DFT results

Q: What does HSE give for a sheet of CrPCl (two layers, turned 180°, P over Cl)?
A: The largest spin moment on one atom is 2.880 μB.

Task: estimate the PBE+D3(BJ) result for a freestanding sheet of NiClBr.
Answer: largest spin moment on one atom 1.443 μB

Q: What does HSE give for a freestanding sheet of FeBr2?
A: The largest spin moment on one atom is 3.634 μB.

As measured, WMnSr2O6 (P21/c) has an ordered moment of 4.54 μB (for Mn, 2.4 K, neutron powder diffraction).
Task: estimate the RPBE result for WMnSr2O6 (space group No. 225).
Answer: largest spin moment on one atom 3.156 μB

Q: What does TPSS give for CrVS4 (space group No. 82) ((1+1) SL)?
A: The largest spin moment on one atom is 2.294 μB.

Task: estimate the HSE03 result for Cr2ZrHfC2N2 (space group No. 156) ((1+1) SL) (remark: not the ground state).
Answer: largest spin moment on one atom 2.359 μB

Task: estimate the LDA+U result for a freestanding sheet of Cr2Se2Te (double layer, interlayer rotation 180°, Te at the Se top site).
Answer: largest spin moment on one atom 3.257 μB

Q: What does LDA+U give for a freestanding sheet of CoBr2 (bilayer, 180° twist, Br above subsurface Br)?
A: The largest spin moment on one atom is 2.567 μB.

Task: estimate the HSE result for a freestanding sheet of CoI2.
Answer: largest spin moment on one atom 1.346 μB

Measurements on CoPd (alloy, Fm-3m) find an ordered moment of 2 μB (for Co, neutron diffuse scattering).
Q: What does GGA-PBEsol give for CoPd (space group P-6m2) (1 + 1 superlattice)?
A: The largest spin moment on one atom is 1.912 μB, the Drude plasma energy (mean over directions) is 6.284 eV, the Drude plasma energy (in the basal plane) is 6.450 eV, the Drude plasma energy (along c) is 5.937 eV, the resistivity times mean free path, ρλ (mean over directions) is 6.978 10⁻¹⁶ Ω m² and the resistivity times mean free path, ρλ (in the basal plane) is 6.598 10⁻¹⁶ Ω m².

Q: What does GGA-PBEsol give for LaCeBr6 (space group P-6)?
A: The largest spin moment on one atom is 0.955 μB.

Q: What does HSE give for FeMnPb4Se4Te2 (space group No. 156) ((1+1) SL)?
A: The largest spin moment on one atom is 4.468 μB.

Task: estimate the GGA-PBEsol result for CoNi2Fe2 (space group No. 83) ((1+1) SL).
Answer: largest spin moment on one atom 2.576 μB

Task: estimate the r²SCAN result for SnCuCe (space group No. 194).
Answer: largest spin moment on one atom 0.933 μB

Task: estimate the PBE+D3(BJ) result for a sheet of MnBi2Te4 (two layers, turned 180°, Te over Te).
Answer: largest spin moment on one atom 4.059 μB and binding energy of the two layers 0.237 J/m²

Q: What does AM05 give for Sr2ScReO6 (space group Fm-3m) (remark: doubtful)?
A: The largest spin moment on one atom is 0.001 μB.

Task: estimate the HSE result for MnSSe (space group No. 10).
Answer: largest spin moment on one atom 3.547 μB

Q: What does GGA-PBE give for TaTiCo4Al2 (space group P4/mmm) (2 + 2 superlattice) (remark: doubtful)?
A: The largest spin moment on one atom is 0.481 μB.

Q: What does LAK give for VHfO4 (space group No. 65) ((1+1) SL)?
A: The largest spin moment on one atom is 1.020 μB.

Q: What does AM05 give for FeScBi2O6 (space group No. 146) ((2+2) SL)?
A: The largest spin moment on one atom is 3.955 μB.

Task: estimate the GGA-PBEsol result for Cu2Pt2RuCoTi2 (space group No. 47) ((1+1) SL).
Answer: largest spin moment on one atom 0.120 μB

As measured, BiPtGd (F-43m) has an ordered moment of 7.6 μB (half-Heusler (MgAgAs type), for Gd, 0 K, neutron powder diffraction).
Task: estimate the GGA-PBE result for half-Heusler BiPtGd.
Answer: largest spin moment on one atom 6.801 μB

Measurements on MnBaO3 (P63/mmc) find an ordered moment of 1.31 μB (for Mn, 1.7 K, neutron powder diffraction).
Q: What does DFT-LDA give for 2H-MnBaO3 (space group No. 194) (remark: not the ground state)?
A: The largest spin moment on one atom is 2.575 μB.

Task: estimate the WC result for MnPb2Se2Te (space group No. 156).
Answer: largest spin moment on one atom 4.547 μB

As measured, MnSrO3 (cubic perovskite, Pm-3m) has an ordered moment of 2.6 μB (for Mn).
Task: estimate the r²SCAN result for MnSrO3 (space group No. 194).
Answer: largest spin moment on one atom 2.800 μB